As measured, Na4O5Te (P-1) has a volume of 11.88 Å³/atom (diffraction). GGA-PBEsol predicts that tetragonal Na4O5Te (I4, no. 79) has a V/N of 13 Å³/atom.

r²SCAN predicts that monoclinic AsHgP (C2, no. 5) (uniaxially strained by -1.2% along [010]) has a calculated E_gap of 0.0 eV.

vdW-DF predicts that rhombohedral chromium titanium hafnium nitride CrTi2HfN4 (R3m, no. 160) has a magnetization M of 0.3 Bohr magnetons per atom.

r²SCAN gives tetragonal PtRhCo8 intermetallic (P4/m, no. 83) ((001)-plane biaxial strain: +3%) a magnetization M of 1.7 Bohr magnetons per atom.